We ran r2SCAN+D3(BJ) on C₂₄H₁₆ (space group P2₁) (at 8 GPa) (remark: doubtful: the cell isn't fully relaxed) and found that its calculated min. direct gap is 0.322 eV. In the lab, C24H16 (P21) shows an optical gap of 2.21 eV (film, UV-vis absorption onset). When Ba2ZnO3 (space group P-3m1) is calculated with HSE06, the calculated min. direct gap is 3.708 eV. When CaAg₂S₂ (space group P-3m1) is calculated with evGW@r2SCAN, the calculated min. direct gap is 2.139 eV and the median energy of optical transitions is 6.729 eV. When BaPb₅ZrO₈ (space group Immm) is calculated with HSE06, the calculated min. direct gap is 1.725 eV. We ran MS2 on melilite-type Ca₂ZnGe₂O₇ and found that its calculated min. direct gap is 3.260 eV. We ran DD-RSH-CAM on ZrO₂ (space group Pbcn) and found that its calculated min. direct gap is 7.012 eV. Experiment gives ZrO2 (monoclinic, P21/c) a smallest direct gap of 5.3 eV (electron energy loss spectroscopy). When dimorphite (As₄S₃) (space group Pnma) (at 1 GPa) is calculated with HSE06+D3, the calculated min. direct gap is 2.658 eV. When Al₂GeTe (space group I-42d) (at 4 GPa) is calculated with HSE06, the calculated min. direct gap is 1.534 eV.